Lu3Nb6C8 (P-31m) by r²SCAN => net spin moment 0.00 μ_B/atom
Ba3OTe2 (Pnma), (001) slab by r²SCAN (remark: on (001), next to Ba and O) => r2SCAN H2(g) dissociative chemisorption barrier 0.17 eV, r2SCAN H2* dissociation barrier 0.26 eV, H2 dissociation TS energy (r2SCAN) 0.17 eV, r2SCAN dissociative adsorption energy of H2 (adjacent fragments) 0.06 eV
CoB (Pnma), (001) surface, slab: large by r²SCAN => E_ads of H2O (r2SCAN) -0.80 eV, E_ads of NH3 (r2SCAN) -1.33 eV, r2SCAN adsorption energy difference (H2O minus NH3) 0.52 eV
KErS2 (R-3m) by r²SCAN => volume 25.3 Å3/atom; vs measured: volume 25.17 Å³/atom (296 K, diffraction)